Calculated properties

At the rev-vdW-DF2 level, a sheet of α-GeSe (Pnma) (5 layers) shows an electron affinity χ of 3.95 eV. In experiments on GeSe (Pnma), the electron affinity is 4.27 eV (ionisation energy less the band gap).
According to SevenNet-0 (machine-learned potential), SnSiO4 (P21) has a formation energy from the elements of -2.09 eV atom⁻¹.
According to r2SCAN meta-GGA, the (11-20) surface of IrAl3 (R-3m) (8.6 Å film) has a vacuum work function of 4.32 eV.
At the DFT (PBE) level, Cu2InAlO4 (10-10) (P-3m1) (10.8 Å thick film) shows a valence band maximum below the vacuum level of 4.93 eV.
At the DFT (PBEsol) level, a neutral As vacancy defect (next to 4 Al) in GaAl3As4 (Amm2) (32-atom simulation cell, with respect to the elemental phases) shows a ΔE_f of 3.85 eV.
At the DFT (PBEsol) level, a neutral O vacancy defect in Sc4O3S3 (R32) (30-atom simulation cell, with respect to the elemental phases) shows a ΔE_f of 6.22 eV.
According to DFT (PBEsol), zircon-type ScPO4 (I41/amd) has a cell volume per atom of 10.5 Å^3/atom. In experiments on ScPO4 (I41/amd), the volume is 10.50 Å³/atom (diffraction).
According to DFT-LDA, fcc Co (001) (8.7 Å thick film) (remark: doubtful: it includes the strain energy of another functional's geometry) has a γ_surf of 3.23 J/m^2. In experiments on Co (Fm-3m), the mean surface energy is 1.95 J/m² (solid-vapour, near melting point).
At the BLYP level, a neutral Zn vacancy defect in chalcopyrite-type ZnGeP2 (calculated in a cell of 40 atoms) (remark: doubtful) shows a cell spin magnetic moment of 0.201 Bohr magnetons and a largest atomic spin magnetic moment of 0.029 Bohr magnetons.
At the DFT-LDA level, InGa3Al2N6 (P-4m2) (remark: doubtful: it includes the strain energy of another functional's geometry) shows a formation energy from the elements of -0.96 eV atom⁻¹.
According to DFT-LDA, substitutional Fe on the Ni site (site 2 of 2) in Co2Ni3Si10 (C2/m) (1 out of 6) (remark: doubtful: it includes the strain energy of another functional's geometry) has an energy of substitution of -0.32 eV.
At the DFT-LDA level, B33 ZrNi (remark: doubtful: it includes the strain energy of another functional's geometry) shows a formation energy from the elements of -0.47 eV atom⁻¹. In the lab, ZrNi (Cmcm) shows a formation enthalpy of -101 kJ/mol (298 K, direct synthesis calorimetry).